Calculated properties

Task: estimate the DFT-r2SCAN result for Bi₂Se₄Sn in R-3m, no. 166.
Answer: ΔE_f -0.43 eV atom⁻¹

Q: What does r²SCAN+rVV10 give for AgK₂Se₄V in Fddd, no. 70?
A: The ΔE_f is -0.99 eV atom⁻¹.

Task: estimate the DFT-r2SCAN result for Sc4RhCu3 in Im-3m.
Answer: ΔE_f -0.46 eV atom⁻¹

When KNbO3 (Amm2) is measured, the formation enthalpy is -1336 kJ/mol (orthorhombic perovskite, powder, 298 K, oxide melt solution calorimetry with thermochemical cycle).
Q: What does DFT-r2SCAN give for KNbO3 in Amm2?
A: The ΔE_f is -2.78 eV atom⁻¹.

Task: estimate the DFT-r2SCAN result for BiO₁₄Ru₄Y₃ in R-3m, no. 166.
Answer: ΔE_f -2.15 eV atom⁻¹

Task: estimate the DFT-r2SCAN result for Al₈ClCu₂₃ in P4/mmm, no. 123 (treated as non-magnetic).
Answer: ΔE_f -0.12 eV atom⁻¹

Q: What does r²SCAN+rVV10 give for Ag₄Se₅Te in I4/m, no. 87?
A: The ΔE_f is -0.09 eV atom⁻¹.

Q: What does r²SCAN+rVV10 give for Mo₃NZn₂ in P4₁32, no. 213?
A: The ΔE_f is -0.23 eV atom⁻¹.